DFT-r2SCAN run on NaCl-type YSe, +2.4% biaxial strain in the (001) plane finished: lowest ω_opt(Γ) (< 0 if imaginary) = 176.9 cm^-1
GW (G0W0@PBEsol) run on wurtzite AlSb in No. 186 finished: computed bandgap = 1.64 eV [lab value: AlSb (phase not stated): band gap = 1.6 eV (indirect, approximate absorption edge, optical absorption)]
SevenNet-l3i5 (machine-learned potential) run on K2Ge2Cl3Br3 in P-4m2 finished: V/N = 31.6 Å³/atom
DFT-PBE run on cubic perovskite BaMoO₃, at 2 GPa (remark: without LO-TO splitting) finished: top zone-centre optical mode = 538 cm^-1
GFN1-xTB (tight binding) run on Ga₂AlBAs₄ in No. 156, -4.5% uniaxial strain along [1-100], other dimensions held finished: E_strained − E_unstrained = 17.13 meV per atom, uniaxial normal stress (compression negative) = -6.136 GPa
MACE-MPA-0 (machine-learned potential) run on TiVO4 in Cm, +3% uniaxial strain along [010] finished: E_strained − E_unstrained = 5.423 meV per atom, uniaxial normal stress (compression negative) = 4.746 GPa
DFT-PBE run on Ti2MoFe in P2/m, +2% uniaxial strain along [001], other dimensions held finished: mean nearest-neighbour distance = 2.582 Å, shortest Mo nearest-neighbour distance = 2.620 Å, distance from Mo to its farthest first-shell neighbor = 3.134 Å
DFT (LDA) run on GaPO₄ in No. 82 finished: computed bandgap = 4.69 eV [lab value: GaPO4 (P3121): band gap = 7.1 eV]
DFT-PBE run on Zr₂Nb₃CN₄ in No. 71, -3% biaxial strain in the (001) plane finished: E_strained − E_unstrained = 31.89 meV per atom, mean biaxial stress (tension positive) = -14.96 GPa
rev-vdW-DF2 run on Heusler TiNi₂Ga in No. 225 finished: V/N = 12.5 Å³/atom [lab value: volume = 12.71 Å³/atom (diffraction)]
PET-OMAD-S (machine-learned potential) run on PdAu in R-3m, +2.4% uniaxial strain along [1-100], other dimensions held finished: E_strained − E_unstrained = 6.328 meV per atom, uniaxial normal stress (compression negative) = 5.186 GPa
PW91 run on TiTaNb₂N₄ in No. 123, at 1.5 GPa finished: electronic DOS in a window of about ±0.2 eV centered on the Fermi energy = 0.448 states/eV per atom
DFT-r2SCAN run on MnTe in No. 194, +2.4% biaxial strain in the (0001) plane, other dimensions held finished: total magnetic moment per atom = 1.76 μ_B/atom
DFT-PBEsol run on shandite Ni₃Sn₂S₂, +2% biaxial strain in the (11-20) plane finished: a = 5.479 Å, c = 13.30 Å, crystallographic density Dx = 7.020 g/cm³, mean nearest-neighbour distance = 2.317 Å, shortest S nearest-neighbour distance = 2.169 Å, distance from S to its farthest first-shell neighbor = 2.177 Å [lab value: unstrained Ni3Sn2S2 (R-3m): a = 5.465, c = 13.196 Å (powder X-ray diffraction); unstrained Ni3Sn2S2 (rhombohedral, R-3m): density = 6.97 g/cm³ (calculated from X-ray cell)]
DFT-PBE run on In₂GaAs₃ in No. 44, +2% biaxial strain in the (001) plane finished: a = 4.352 Å, b-axis length = 13.06 Å, c = 5.919 Å, crystallographic density Dx = 5.175 g/cm³, mean nearest-neighbour distance = 2.576 Å, shortest As nearest-neighbour distance = 2.516 Å
DFT-PBE run on MgSiN₂ in No. 156 finished: V/N = 11.1 Å³/atom
HSEsol run on GaBP₂ in No. 160 finished: computed bandgap = 1.10 eV
PW91 run on NiPdSi in F-43m finished: lowest ω_opt(Γ) (< 0 if imaginary) = 202.1 cm^-1
PBE+U run on KMnHfF₇ in No. 63 finished: heat of formation = -3.66 eV/atom
GW (G0W0@PBE) run on AlTaO₄ in No. 115, at 8 GPa finished: computed bandgap = 4.72 eV
HSEsol run on MgPb₃O₄ in No. 107, +2.25% biaxial strain in the (001) plane, other dimensions held finished: computed bandgap = 3.07 eV
DFT-PBE run on ZnCdSn₂O₆ in No. 146 finished: CBM effective mass = 0.14 mₑ
revPBE+D3(BJ) run on K₄Sb₃Br₃ in No. 8 finished: electronic DOS in a window of about ±0.2 eV centered on the Fermi energy = 0.362 states/eV per atom
rev-vdW-DF2 run on Mo₄STe₇ in No. 156, +1.2% biaxial strain in the (0001) plane finished: a = 3.529 Å, c = 27.50 Å, crystallographic density Dx = 7.328 g/cm³, mean nearest-neighbour distance = 2.690 Å, shortest Te nearest-neighbour distance = 2.729 Å, distance from Te to its farthest first-shell neighbor = 2.748 Å